Computed values

With r2SCAN, we obtain for Ba2TiRuO6 (Amm2) (remark: doubtful) a magnetization M of 0.2 μB/atom.
With AM05, we obtain for AlB$_{2}$ (No. 191) (-4.5% equibiaxial strain in (0001), other strain components zero) a calculated band gap of 0.0 eV.
As measured, unstrained Cu (Fm-3m) has a volume of 11.81 Å³/atom (diffraction). Calculations on hcp Cu (P63/mmc) (+2.4% biaxial strain in the (11-20) plane) with WC yield a volume per atom of 12 Å³/atom.
Calculations on MgZn$_{3}$HfO$_{6}$ (No. 160) with PBE yield a formation energy of -2.2 eV per atom.
Calculations on ordered Sn$_{0.125}$Ge$_{0.125}$Si$_{0.75}$ (No. 8) with PET-OMat-S (machine-learned potential) yield a volume per atom of 22 Å³/atom.
Calculations on RbCuTiN$_{2}$ (No. 115) with PBEsol yield a volume per atom of 16 Å³/atom.
Calculations on Ag$_{5}$CuSn$_{2}$ (No. 6) (shear strain of +3.38% between the [001] and [010] directions) with PBEsol yield an average nearest-neighbor distance ⟨d$_{NN}$⟩ of 2.834 Å, a shortest Sn–neighbor distance in the first coordination shell of 2.810 Å and a maximum distance from Sn to its first-shell neighbors of 3.018 Å.
With r²SCAN+SOC, we obtain for SnWO$_{5}$ (No. 26) a calculated smallest direct gap of 1.946 eV.
When FeWO4 (P2/c) is measured, a = 4.742, b = 5.716, c = 4.971 Å (single crystal, 300 K, single-crystal XRD, on the paper's own axes). When FeWO4 (ferberite, P2/c) is measured, the density is 7.5 g/cm³ (specific gravity). Calculations on ferberite (FeWO4) (P2/c) (spins ferromagnetic) with PBE yield a length of lattice vector a of 4.724 Å, a b of 5.742 Å, a length of lattice vector c of 4.991 Å, a mass per unit volume of 7.450 g/cm³, an average nearest-neighbor distance ⟨d$_{NN}$⟩ of 1.908 Å and a lattice angle β of the conventional cell of 90.40 deg.
With PBE, we obtain for ordered Cd$_{0.5}$Hg$_{0.5}$BeTe$_{2}$ (No. 156) an effective mass of electrons of 0.10 m0.
Calculations on ordered Si$_{0.5}$Ge$_{0.5}$ (No. 11) with PBE yield a volume per atom of 22 Å³/atom.
With HSE06, we obtain for Mg$_{3}$Si$_{2}$GeN$_{6}$ (No. 157) a calculated band gap of 2.3 eV.
With PBE, we obtain for ordered Ga$_{0.5}$Al$_{0.5}$N (No. 160) (at p = 0.5 GPa) a length of lattice vector a of 3.161 Å, a length of lattice vector c of 15.49 Å, a mass per unit volume of 4.634 g/cm³, an average nearest-neighbor distance ⟨d$_{NN}$⟩ of 1.916 Å and a ⟨d$_{NN}$⟩ (N site, 4-fold coordination) of 1.936 Å.
In the lab, unstrained CuGaO2 (R-3m) shows a volume of 11.32 Å³/atom (diffraction). Calculations on 2H delafossite CuGaO$_{2}$ (under biaxial strain of -0.5% in the (11$\bar{2}$0) plane) with LDA yield a volume per atom of 11 Å³/atom.
Calculations on TaSi$_{4}$C$_{5}$ (No. 160) with PBE yield a density of states within about 0.2 eV of the Fermi energy of 0.268 states/eV per atom.
With PBEsol, we obtain for Ca$_{2}$TiSnO$_{6}$ (No. 87) (lattice fixed to that of Pb$_{2}$TiSnO$_{6}$) an average nearest-neighbor distance ⟨d$_{NN}$⟩ of 2.098 Å and a ⟨d$_{NN}$⟩ (Ca site, 12-fold coordination) of 2.840 Å.